Calculated properties

compound & symmetry & system & theory & remark & computed bandgap energy [eV] & experiment \\
\hline
PtMn3 & No. 221 & (111) surface, 8.3-Å-thick slab & DFT-PBEsol & doubtful & 0.00 & bulk PtMn3 (cubic L1_2, Pm-3m): band gap = 0 eV (metallic, no gap) \\
In5Cu & No. 140 & (100) surface, 7.0-Å-thick slab & DFT (r2SCAN) & - & 0.00 & - \\
Cs3RbBi4H4 & P1 & - & DFT-PBEsol & doubtful: the gap is so narrow that the bands may be crossed or inverted & 0.06 & - \\
Pd2Ta & No. 71 & (010) surface, 3.8-Å-thick slab & hybrid DFT (HSE06) & - & 0.00 & - \\
RhY2Si2 & No. 12 & (010) surface, 8.3-Å-thick slab & DFT (r2SCAN) & - & 0.00 & - \\
lithium superoxide & No. 205 & (001) surface, 4.8-Å-thick slab & hybrid DFT (HSE06) & - & 0.00 & - \\
MnBiSe3 & No. 11 & (010) surface, 12.7-Å-thick slab & hybrid DFT (HSE06) & - & 0.00 & - \\
Y4SrSe5 & No. 12 & (110) surface, 7.7-Å-thick slab & r2SCAN+SOC & - & 0.00 & - \\